Measurements on CuN3 (I41/a) find a formation enthalpy of 66.7 kcal/mol (298 K, azide). CuN3 [I41/a] was studied in DFT (r2SCAN), where its formation energy equals 0.60 eV atom⁻¹.

Within revPBE+D3, ordoñezite (ZnSb₂O₆) is found to have a formation energy of -1.36 eV atom⁻¹.

When WB (I41/amd) is measured, the formation enthalpy is -71.1 kJ/mol (tetragonal, 298 K). Within hybrid DFT (HSE06), α-WB [I4₁/amd, No. 141] is found to have a formation energy of -0.39 eV atom⁻¹.

Experiment gives LiIO3 (P63) a formation enthalpy of -122.35 kcal/mol (298 K). Within revPBE+D3, LiIO₃ [P6₃, No. 173] is found to have a formation energy of -0.94 eV atom⁻¹.

As measured, Ni2P (P-62m) has a formation enthalpy of -44 kcal/mol, or -0.636 eV/atom (298 K). Within LAK, Ni2P [P-62m] is found to have a formation energy of -0.40 eV atom⁻¹.

K₄Nb₂S₁₁ [Pca2₁, No. 29] was studied in rev-vdW-DF2, where its formation energy equals -0.98 eV atom⁻¹.

In experiments on Co2MnSi (Fm-3m), the formation enthalpy is -169 kJ/mol (at 298 K, by direct synthesis calorimetry). Within PET-OMATPES (a learned potential that was trained on r2SCAN), at its own relaxed structure and not DFT's, L21 Co₂MnSi is found to have a formation energy of -0.54 eV atom⁻¹.

In experiments on SnCl2 (Pnma), the formation enthalpy is -325.1 kJ/mol (298 K). cotunnite-type SnCl₂ was studied in BLYP (remark: it relaxed far from the starting structure), where its formation energy equals -1.07 eV atom⁻¹.

NaBa₂Cu₃S₅ [C2/m, No. 12] was studied in BEEF-vdW, where its formation energy equals -1.05 eV atom⁻¹.

Re3B [Cmcm] was studied in hybrid DFT (HSE06), where its formation energy equals -0.26 eV atom⁻¹.

When CuGaSe2 (I-42d) is measured, the formation enthalpy is -316.6 kJ/mol. Within optB88-vdW, chalcopyrite CuGaSe₂ is found to have a formation energy of -0.47 eV atom⁻¹.

In the lab, Ir2S3 (Pbcn) shows a formation enthalpy of -245 kJ/mol, or -0.508 eV/atom (orthorhombic). Ir₂S₃ [Pbcn, No. 60] was studied in DFT-LDA, where its formation energy equals -0.53 eV atom⁻¹.